Q: What does AM05 give for Ni4PdSc in No. 216?
A: The volume is 12.4 Å3/atom.

Task: estimate the PET-OMat-S (machine-learned potential) result for Al4GaInPd4 in No. 12.
Answer: volume 17.2 Å3/atom

Task: estimate the DFT-LDA result for orthorhombic Cu2GeSe3 in Imm2.
Answer: volume 20.8 Å3/atom
Measurements on Cu2GeSe3 (Cc) find a volume of 21.48 Å³/atom (293 K, diffraction).

Q: What does MACE-MPA-0 (machine-learned potential) give for Rh2ZnMg in P4/mmm?
A: The volume is 14.6 Å3/atom.

Q: What does PET-OMAD-S (machine-learned potential) give for ZnHgCd2Te4 in No. 115?
A: The volume is 32.7 Å3/atom.

Q: What does HSEsol give for TiNbGe2As2 in P4mm?
A: The volume is 16.1 Å3/atom.

Task: estimate the GGA-PBEsol result for In6Sc4MgCa in No. 12.
Answer: volume 22.6 Å3/atom

Q: What does MACE-MPA-0 (machine-learned potential) give for Al2Ga2N3P in No. 35?
A: The volume is 13.2 Å3/atom.